First-principles data

When Y₃FeAl₅ [P6̄2m] is calculated with DFT (PBEsol) (remark: not the ground state), the total magnetic moment per atom is 0.14 Bohr magnetons per atom. We ran DFT (PBEsol) on TaNbMn2Ni4 [P4/mmm] (-1% uniaxial strain along [001]) and found that its total magnetic moment per atom is 0.57 Bohr magnetons per atom. When FeIrPdGa [F4̄3m] is calculated with r²SCAN+rVV10 (remark: doubtful), the total magnetic moment per atom is 0.95 Bohr magnetons per atom. When Co₂Sn [P6₃/mmc] (at the lattice parameters of Co₂Ge) is calculated with DFT (PBEsol), the total magnetic moment per atom is 0.00 Bohr magnetons per atom. In the lab, unstrained Co2Sn (P63/mmc) shows a saturation moment per atom of 0.2667 μB (polycrystal, 10 K, magnetometry). We ran PBEsol+SOC on CeRu₂As₂ [I4/mmm] (-1% biaxial strain parallel to (001)) and found that its total magnetic moment per atom is 0.08 Bohr magnetons per atom. Experiment gives unstrained CeRu2As2 (I4/mmm) a saturation moment per atom of 0.234 μB (powder, in a saturating field, along c, 2 K, high-field magnetisation along the easy axis). We ran DFT (PBEsol) on MnPtSi₂ [P2₁] (FM ordering) and found that its total magnetic moment per atom is 0.26 Bohr magnetons per atom. When Fe2Pt3Ni7 [C2/m] is calculated with PBEsol+SOC, the total magnetic moment per atom is 0.94 Bohr magnetons per atom. When FeIn₄ [Im3̄m] is calculated with HSEsol, the total magnetic moment per atom is 0.55 Bohr magnetons per atom. When VMnAl2 [P4/mmm] is calculated with PBEsol+SOC, the total magnetic moment per atom is 0.56 Bohr magnetons per atom. When Cs₂CrClBr₅ [I4mm] is calculated with r2SCAN meta-GGA, the total magnetic moment per atom is 0.23 Bohr magnetons per atom. We ran revTPSS on Fe₂CoPt₂Ni₃ [Pmmm] (at p = 4 GPa) and found that its total magnetic moment per atom is 1.33 Bohr magnetons per atom. When Co₅Pd [P3̄m1] is calculated with r²SCAN+SOC, the total magnetic moment per atom is 1.58 Bohr magnetons per atom.